Computed values

[r2SCAN] cubic MgTiAgTl (F-43m), lattice parameters set to MgHfAgTl values (remark: doubtful): lowest optical phonon at the zone centre (negative if imaginary) = 69.87 cm⁻¹
[LAK] orthorhombic Ti3V2N5 (Immm): density of states within about 0.2 eV of the Fermi level = 0.636 states/eV per atom
[MACE-MPA-0 (machine-learned potential)] hexagonal Be (P63/mmc): volume = 7.8 Å³ per atom [measured: volume 8.11 Å³/atom (diffraction)]
[PBE] Pb2HfTiO6 (Pmm2), +1.2% biaxial strain in the (100) plane (remark: doubtful): mean electron effective mass = 1.27 electron masses
[PBE+D3(BJ)] trigonal Y5AsSe3Te3 (P3m1): formation energy = -1.07 eV per atom
[PBEsol] rhombohedral CrGeO3 (R-3) (remark: doubtful: it relaxed to a cell whose proportions differ from the given one's by over 8%): formation energy = -1.65 eV per atom
[PBE+D3(BJ)] cubic BaCl2 (Fm-3m): volume = 32.6 Å³ per atom [measured: volume 32.95 Å³/atom (diffraction)]
[MACE-MPA-0 (machine-learned potential)] rhombohedral ordered In0.25Ga0.75Sb (R3m): volume = 31.4 Å³ per atom
[GLLB-SC] CaH4ZnO4, sheet, -0.5% biaxial strain in its plane: mean electron effective mass = 0.59 electron masses
[LDA] orthorhombic ordered TiSi0.75Ge0.25 (Cmmm): lattice constant a = 7.194 Å, lattice constant b = 8.403 Å, lattice constant c = 3.748 Å, density = 5.106 g/cm³, mean distance to the nearest neighbour = 2.588 Å
[HSE06] rock-salt CrN (Fm-3m) (remark: not the ground state): largest spin moment on one atom = 2.516 μB [measured: ordered moment 2.4 μB (for Cr, in the orthorhombic phase below the Néel point, by neutron diffraction)]
[EAM (force field)] orthorhombic Pd2NiAg2Cu7 (Pmm2): shear modulus (Hill average) = 29.31 GPa, Young's modulus (Hill average) = 81.51 GPa, Poisson's ratio (Hill average) = 0.390, longitudinal speed of sound in a polycrystal = 4.115 km/s, transverse speed of sound in a polycrystal = 1.746 km/s, elastic Debye temperature = 247.3 K
[LAK] hexagonal LaRh5 (P6/mmm), lattice parameters set to LaCo5 values: density of states within about 0.2 eV of the Fermi level = 0.802 states/eV per atom
[PBE+U] monoclinic Gd2NiCu4B4 (C2/m): largest spin moment on one atom = 6.920 μB
[PBE0] TiGeO4 (P-421m): calculated band gap = 3.95 eV
[PBEsol] rock-salt ZrC (Fm-3m): bulk modulus = 238 GPa [measured: bulk modulus 223 GPa (rock salt, single crystal, from measured single-crystal elastic constants)]
[PBE] K6MnSe4 (P63mc), spins alternating (0001) planes: net magnetic moment = 0.00 μB per atom
[PBE] orthorhombic SrMgCl4 (Cmc21): formation energy = -2.15 eV per atom
[PBE0@PBE] cubic K2PtBr6 (Fm-3m): calculated band gap = 2.78 eV
[PBEsol] Ag2Se (I4/mmm), -0.5% biaxial strain in the (001) plane: calculated band gap = 0.00 eV [measured: unstrained Ag2Se (P212121): band gap 0.2 eV (polycrystal)]
[LDA] CaHfCo5Ni5 (Cmm2), -1.2% uniaxial strain along [010]: net magnetic moment = 0.61 μB per atom
[r2SCAN] monoclinic LiV2O2F3 (Cc): net magnetic moment = 0.50 μB per atom
[PBEsol] cubic Au2As (Fd-3m): density of states within about 0.2 eV of the Fermi level = 0.255 states/eV per atom
[GFN1-xTB (tight binding)] Ga5P2As2Sb (R3m), +1.5% biaxial strain in the (0001) plane: energy relative to the unstrained cell = 4.156 meV/atom, mean in-plane stress, positive in tension = 1.779 GPa
[MACE-MPA-0 (machine-learned potential)] hexagonal WSiC2 (P63mc), biaxial ε∥ = -3%, (0001) plane: energy relative to the unstrained cell = 24.50 meV/atom, mean in-plane stress, positive in tension = -12.41 GPa
[PBEsol] tetragonal ordered SrHf0.5Zr0.5O3 (P4/mmm) (remark: doubtful): hole mass (harmonic mean over directions) = 1.257 m_e
[BLYP] Ga2Al3As5 (R3m): hole mass (harmonic mean over directions) = 0.094 m_e
[RPBE] Ba2AlTaO6 (Fm-3m), started as R-3: bulk modulus = 149 GPa
[LDA] In2PSb (P3m1): lattice constant a = 4.319 Å, lattice constant c = 7.145 Å, density = 5.499 g/cm³, mean distance to the nearest neighbour = 2.595 Å, shortest distance from P to its first shell of neighbours = 2.528 Å, longest distance from P to its first shell of neighbours = 2.600 Å
[PBE0@PBE] LiNbO3-type MgSiO3, +2.4% biaxial strain parallel to (0001), zero out-of-plane strain: calculated smallest direct gap = 6.980 eV [measured: unstrained MgSiO3 (enstatite, Pbca): band gap 8.8 eV (300 K, normal-incidence specular reflectance)]
[SevenNet-l3i5+D3(BJ) (machine-learned potential)] monoclinic ordered CuIn0.5Al0.5O2 (P2/m): volume = 11.9 Å³ per atom
[r2SCAN] Sn2GeSiO8 (P1): density = 6.303 g/cm³, mean distance to the nearest neighbour = 1.865 Å, lattice constant a = 5.395 Å, lattice constant b = 5.401 Å, lattice constant c = 9.607 Å